First-principles data

Within r2SCAN+U, monoclinic MoO3 (molybdenum trioxide) in C2 is found to have an atomic volume of 14 Å³ per atom. In the lab, MoO3 (Pnma) shows a volume of 12.69 Å³/atom (diffraction).

orthorhombic B4Ir2Os2SrTh in F222 was studied in r²SCAN, where its atomic volume equals 15 Å³ per atom.

Within r²SCAN, Ruddlesden–Popper O10Sr4V3 is found to have an atomic volume of 12 Å³ per atom.

orthorhombic BeMg2Se2Te in Imm2 was studied in r2SCAN+rVV10, where its atomic volume equals 25 Å³ per atom.

Within r²SCAN, hexagonal B8Hf3Li in P6/mmm is found to have an atomic volume of 10 Å³ per atom.

Within HSE06+D3, orthorhombic As2CdInK in Pnma is found to have an atomic volume of 27 Å³ per atom.

Be7C2N2 in Fd-3m was studied in HSE, where its atomic volume equals 7 Å³ per atom.

Within r2SCAN+rVV10, monoclinic B16Mg4ReRu3 in Pm is found to have an atomic volume of 9 Å³ per atom.

Li2Zr7S9 in P-6m2 was studied in r²SCAN, where its atomic volume equals 18 Å³ per atom.

tetragonal CuO2Zn in P4_2/mmc was studied in r2SCAN+U, where its atomic volume equals 11 Å³ per atom.

Within r2SCAN+U, double perovskite bismuth iron chromium oxide is found to have an atomic volume of 12 Å³ per atom.

cubic InLiPtZr in F-43m was studied in r²SCAN, where its atomic volume equals 17 Å³ per atom.

triclinic CrMg2O8Ta2 in P-1 was studied in r2SCAN+U, where its atomic volume equals 11 Å³ per atom.

Within r2SCAN+rVV10, monoclinic BaO7SnV2 in Pc is found to have an atomic volume of 16 Å³ per atom.

Within r²SCAN, rhombohedral HfIn6O12Y in R-3 is found to have an atomic volume of 14 Å³ per atom.

Within r2SCAN+U, tetragonal NiO2Pt in I4_122 is found to have an atomic volume of 12 Å³ per atom.

Within r²SCAN, cubic AuRa in Pm-3m is found to have an atomic volume of 34 Å³ per atom.

monoclinic O13Pb2SnTa4 in Cm was studied in GGA-PBEsol, where its atomic volume equals 15 Å³ per atom.

Within r²SCAN, triclinic Br8F21H7Si6Y8 in P1 is found to have an atomic volume of 18 Å³ per atom.

orthorhombic Pd2W in Immm was studied in r²SCAN, where its atomic volume equals 15 Å³ per atom.

Sc3Nb7Al2 in P4/mmm was studied in r²SCAN, where its atomic volume equals 19 Å³ per atom.

Within r²SCAN, Ba2La2TiTa2O12 in R-3 is found to have an atomic volume of 14 Å³ per atom.

Within r2SCAN+rVV10, tetragonal Bi4Li3MgSn4Y4 in P-42m is found to have an atomic volume of 25 Å³ per atom.

Within r²SCAN, monoclinic InNa2Se4Y in P2/c is found to have an atomic volume of 25 Å³ per atom.

monoclinic GaPt2S2Sb in P2_1 was studied in HSE, where its atomic volume equals 18 Å³ per atom.

Within r2SCAN+rVV10, orthorhombic AgKSe2 in Imma is found to have an atomic volume of 25 Å³ per atom.

monoclinic N6Si5 in P2_1/m was studied in r²SCAN, where its atomic volume equals 13 Å³ per atom.

Within GGA-PBEsol, cubic Ac2InMg in Fm-3m is found to have an atomic volume of 33 Å³ per atom.

cubic Be3N2 (beryllium nitride) in Ia-3 was studied in r²SCAN, where its atomic volume equals 7 Å³ per atom. In experiments on Be3N2 (Ia-3), the volume is 6.75 Å³/atom (diffraction).

tetragonal Cl2InLi in I4/mcm was studied in HSE06+D3, where its atomic volume equals 22 Å³ per atom.

Within HSE, cubic Ba2HfO6Ti in Fm-3m is found to have an atomic volume of 14 Å³ per atom.

Within r2SCAN+rVV10, orthorhombic As3In5S3 in Pmm2 is found to have an atomic volume of 28 Å³ per atom.